{"compound": "As₂Mg₂Zn", "space_group": "I4/mmm", "method": "DFT (PBEsol)", "lowest ω_opt(Γ) (< 0 if imaginary) [cm⁻¹]": -27.07}
{"compound": "AlLaLu₂O₆", "space_group": "P3m1", "method": "MACE-MPA-0 (machine-learned potential)", "lowest ω_opt(Γ) (< 0 if imaginary) [cm⁻¹]": -104.8}
{"compound": "rock-salt magnesium sulfide", "system": "(001) biaxial strain, ε = -2%", "method": "DFT (PBEsol)", "lowest ω_opt(Γ) (< 0 if imaginary) [cm⁻¹]": 210.0, "average high-frequency dielectric constant": 5.540, "directionally averaged long-wavelength refractive index": 2.354, "signed birefringence (nε − nω)": 0.017, "measured": "unstrained MgS (Fm-3m): refractive index = 2.271 (at 589 nm, 298 K); unstrained MgS (rock salt, Fm-3m): electronic permittivity = 5.1"}
{"compound": "BaIn2P2", "space_group": "P63/mmc", "method": "PET-MAD-S 1.6 (machine-learned potential)", "lowest ω_opt(Γ) (< 0 if imaginary) [cm⁻¹]": 32.13}
{"compound": "C₃HfTa₂", "space_group": "I4/mmm", "method": "DFT (PBEsol)", "lowest ω_opt(Γ) (< 0 if imaginary) [cm⁻¹]": 138.8}
{"compound": "rock-salt zinc oxide", "system": "(001) biaxial strain, ε = +0.5%", "method": "PET-MAD-S 1.6+D3(BJ) (machine-learned potential)", "lowest ω_opt(Γ) (< 0 if imaginary) [cm⁻¹]": 252.1}
{"compound": "ZrTi2PtSi4", "space_group": "Pm", "method": "PET-OMat-S (machine-learned potential)", "lowest ω_opt(Γ) (< 0 if imaginary) [cm⁻¹]": 58.37}
{"compound": "delafossite AgLuO₂", "system": "+1.5% uniaxial deformation along [112̄0]", "method": "DFT (PBEsol)", "lowest ω_opt(Γ) (< 0 if imaginary) [cm⁻¹]": 78.02, "average high-frequency dielectric constant": 5.348, "directionally averaged long-wavelength refractive index": 2.313}
{"compound": "wurtzite copper(I) iodide", "method": "PBEsol+U", "lowest ω_opt(Γ) (< 0 if imaginary) [cm⁻¹]": 36.01, "average high-frequency dielectric constant": 5.778, "directionally averaged long-wavelength refractive index": 2.404, "measured": "CuI (F-43m): refractive index = 2.346 (at 589.3 nm); CuI (zincblende, F-43m): electronic permittivity = 5.5"}
{"compound": "spinel In₂MnO₄", "system": "(001) biaxial strain, ε = -0.75%", "method": "DFT (PBE)", "lowest ω_opt(Γ) (< 0 if imaginary) [cm⁻¹]": 77.84}
{"compound": "Cu₂LaMn", "space_group": "P4/mmm", "method": "PET-OMat-S (machine-learned potential)", "remark": "not the ground state", "lowest ω_opt(Γ) (< 0 if imaginary) [cm⁻¹]": 81.83}
{"compound": "BInP₂", "space_group": "R3m", "method": "PBE+D3", "lowest ω_opt(Γ) (< 0 if imaginary) [cm⁻¹]": 85.62}
{"compound": "InGaSe2", "system": "sheet, -0.75% biaxial strain in its plane", "method": "DFT (PBEsol)", "lowest ω_opt(Γ) (< 0 if imaginary) [cm⁻¹]": 44.31}
{"compound": "BiGaO₂Te", "space_group": "I4mm", "method": "SevenNet-l3i5 (machine-learned potential)", "lowest ω_opt(Γ) (< 0 if imaginary) [cm⁻¹]": -68.90}
{"compound": "Ba₂NbO₆Zr", "space_group": "P4/mmm", "method": "DFT (PBE)", "lowest ω_opt(Γ) (< 0 if imaginary) [cm⁻¹]": 88.01}
{"compound": "TiO₂ (titanium dioxide)", "space_group": "Pa3̄", "system": "same cell size and shape as SnO₂", "method": "PET-OMat-S (machine-learned potential)", "lowest ω_opt(Γ) (< 0 if imaginary) [cm⁻¹]": -376.5}
{"compound": "LiNbSO", "space_group": "Pmm2", "method": "DFT (PBE)", "lowest ω_opt(Γ) (< 0 if imaginary) [cm⁻¹]": 150.3}
{"compound": "ZnAl2SnO6", "space_group": "P-3m1", "system": "+1% biaxial strain in the (0001) plane", "method": "SevenNet-l3i5+D3(BJ) (machine-learned potential)", "lowest ω_opt(Γ) (< 0 if imaginary) [cm⁻¹]": 65.59}
{"compound": "MoS₂Se₂W", "space_group": "P6̄m2", "system": "(0001) biaxial strain, ε = +0.5%", "method": "PET-OMAD-S+D3(BJ) (machine-learned potential)", "lowest ω_opt(Γ) (< 0 if imaginary) [cm⁻¹]": 36.04}
{"compound": "monoclinic KO3Cl", "space_group": "P21/m", "system": "+2.25% shear strain between [100] and [010]", "method": "RPBE", "lowest ω_opt(Γ) (< 0 if imaginary) [cm⁻¹]": 33.72, "average high-frequency dielectric constant": 2.041, "directionally averaged long-wavelength refractive index": 1.429, "measured": "unstrained KO3Cl (monoclinic, P21/m): refractive index = 1.409 (at 589 nm, lower of two listed indices)"}
{"compound": "PtS₂ (platinum disulfide)", "space_group": "P3̄m1", "system": "(0001) biaxial strain, ε = -1%", "method": "r²SCAN+rVV10", "remark": "doubtful: it relaxed to a cell whose proportions differ from the given one's by over 8%", "lowest ω_opt(Γ) (< 0 if imaginary) [cm⁻¹]": 305.6}
{"compound": "CoNiSi₄", "space_group": "P4/mmm", "system": "(001) biaxial strain, ε = -4.5%", "method": "DFT (PBEsol)", "lowest ω_opt(Γ) (< 0 if imaginary) [cm⁻¹]": 213.3}
{"compound": "wurtzite gallium phosphide", "method": "r2SCAN meta-GGA", "lowest ω_opt(Γ) (< 0 if imaginary) [cm⁻¹]": 81.84, "average high-frequency dielectric constant": 9.189, "directionally averaged long-wavelength refractive index": 3.031, "measured": "GaP (F-43m): electronic permittivity = 9.08, refractive index = 3.31"}
{"compound": "VMoN2", "space_group": "P-3m1", "system": "+3% biaxial strain in the (0001) plane", "method": "CHGNet 0.3.0 (machine-learned potential)", "lowest ω_opt(Γ) (< 0 if imaginary) [cm⁻¹]": -73.42}
{"compound": "BiNa₆P", "space_group": "P6̄m2", "system": "(0001) plane strained biaxially by +2.25%, remaining dimensions unchanged", "method": "PET-OMAD-S (machine-learned potential)", "lowest ω_opt(Γ) (< 0 if imaginary) [cm⁻¹]": 52.59}
{"compound": "Mg₂Sb₄SiSn", "space_group": "I4̄", "method": "SevenNet-0 (machine-learned potential)", "lowest ω_opt(Γ) (< 0 if imaginary) [cm⁻¹]": 43.06}
{"compound": "magnesium metagermanate ilmenite", "method": "MACE-MPA-0 (machine-learned potential)", "lowest ω_opt(Γ) (< 0 if imaginary) [cm⁻¹]": 184.4}
{"compound": "cotunnite-type calcium hydride", "method": "DFT (PBEsol)", "lowest ω_opt(Γ) (< 0 if imaginary) [cm⁻¹]": 127.1, "average high-frequency dielectric constant": 4.686}
{"compound": "AlGaSrTe₄", "space_group": "I222", "method": "MACE-MPA-0 (machine-learned potential)", "lowest ω_opt(Γ) (< 0 if imaginary) [cm⁻¹]": 28.88}
{"compound": "GeNa₂PbS₄", "space_group": "C2/m", "method": "DFT (PBEsol)", "lowest ω_opt(Γ) (< 0 if imaginary) [cm⁻¹]": 61.96}
{"compound": "Al₃As₂P", "space_group": "Imm2", "system": "P = 3 GPa", "method": "DFT (PBEsol)", "lowest ω_opt(Γ) (< 0 if imaginary) [cm⁻¹]": 86.77}
{"compound": "BGaP₂", "space_group": "R3m", "system": "+1% uniaxial deformation along [0001]", "method": "DFT (PBEsol)", "lowest ω_opt(Γ) (< 0 if imaginary) [cm⁻¹]": 125.4}